Formula; Space group; System; Functional; Remark; Result; observed
VO2(B); #12; -2% uniaxial deformation along [100]; DFT (PBEsol); -; "N(E) within ~0.4 eV of EF 0.426 states/eV per atom; spin polarisation in the vicinity of the Fermi level 81.61 %; highest spin magnetic moment among all atomic sites 1.128 μ_B; ΔE vs. the undeformed cell 2.910 meV per atom; uniaxial stress (+ tensile, − compressive) -3.839 GPa"; -
RhCo3Ni4Al8; P4/mmm; +1.2% uniaxial strain along [001]; DFT (PBEsol); -; N(E) within ~0.4 eV of EF 0.499 states/eV per atom; -
Si7C3Ge4; Imm2; -; DFT (PBEsol); -; N(E) within ~0.4 eV of EF 0.121 states/eV per atom; -
NbSiC2; #156; -0.75% uniaxial deformation along [1-100]; AM05; -; N(E) within ~0.4 eV of EF 0.413 states/eV per atom; -
titanium niobium aluminum carbide (Ti2NbAlC2); #156; at 3 GPa; DFT (r2SCAN); -; N(E) within ~0.4 eV of EF 0.306 states/eV per atom; -
iridium cobalt palladium silicide (IrCo2PdSi8); #123; -; DFT (PBE); -; N(E) within ~0.4 eV of EF 0.283 states/eV per atom; -
alpha-AgF2; #61; -; DFT-LDA; -; N(E) within ~0.4 eV of EF 0.594 states/eV per atom; -
ordered Ta0.5Nb0.5N; #156; under uniaxial strain of +2% in the [11-20] direction, other dimensions fixed; AM05; -; N(E) within ~0.4 eV of EF 0.202 states/eV per atom; -
titanium iron germanide (TiFe6Ge6); #191; -; DFT (PBE); -; "N(E) within ~0.4 eV of EF 0.891 states/eV per atom; spin polarisation in the vicinity of the Fermi level -17.48 %; highest spin magnetic moment among all atomic sites 1.874 μ_B"; ordered moment = 1.68 μB (for Fe, 2 K, powder neutron diffraction)
ordered Cu2Sb0.25As0.75; #38; +1% (010) biaxial strain, out-of-plane dimension fixed; DFT (PBE); -; "N(E) within ~0.4 eV of EF 0.339 states/eV per atom; ΔE vs. the undeformed cell 2.034 meV per atom; mean in-plane normal stress in the tension-positive convention 2.264 GPa"; -
hafnium cobalt nickel germanide (HfCo5NiGe6); #35; -; WC; doubtful: the result may owe much to the strain of another method's geometry; "N(E) within ~0.4 eV of EF 0.726 states/eV per atom; spin polarisation in the vicinity of the Fermi level 2.29 %; highest spin magnetic moment among all atomic sites 0.210 μ_B"; -
TaSi3C4; #156; -; DFT-LDA; doubtful: the average over energy may be far from the value at the Fermi level itself, and can even change the other way; N(E) within ~0.4 eV of EF 0.156 states/eV per atom; -